[rVV10] ordered Sn0.5Ge0.5S0.25Te0.5Se0.25 (Pm): lowest optical phonon at the zone centre (negative if imaginary) = 21.33 cm⁻¹
[HSE12s] NiIr3 (Pm-3m): spin polarisation near the Fermi level = -39.12 %, largest spin moment on one atom = 1.307 μB
[GGA-PBEsol] AuNCO (Cmcm) (remark: without LO-TO splitting): top optical phonon = 2188 cm-1
[TASK] MgCd2Hg3Te6 (P3m1): calculated smallest direct gap = 0.717 eV
[HSE] Ti3CoIr2Al6 (Cmmm), at 20 GPa: density of states within about 0.4 eV of the Fermi level = 0.401 states/eV per atom
[GGA-PBEsol] LaAu2Al (R-3m): lowest optical phonon at the zone centre (negative if imaginary) = 80.65 cm⁻¹
[r²SCAN] Y4AsP2Se (P2/m): density of states within about 0.2 eV of the Fermi level = 0.208 states/eV per atom
[PET-MAD-S 1.6+D3(BJ) (machine-learned potential)] AlAsSiSe (P3m1): energy of formation = -0.5 eV/atom
[B1WC] As2SSe2 (R-3m), +3% biaxial strain in the (0001) plane: calculated smallest direct gap = 0.724 eV
[HSE] CsY2TlSe4 (P-6m2): calculated smallest direct gap = 3.053 eV
[GGA-PBEsol] Mo2RhIr (Pmmm): phonon-limited resistivity at 300 K = 7 μΩ cm
[HSE06+D3] berndtite (SnS2) (P-3m1), -0.8% biaxial strain in the (10-10) plane (remark: without LO-TO splitting): top optical phonon = 355 cm-1; vs lab value: unstrained SnS2 (P-3m1): highest zone-centre phonon = 339 cm⁻¹ (single crystal, room-temperature far-infrared reflectivity)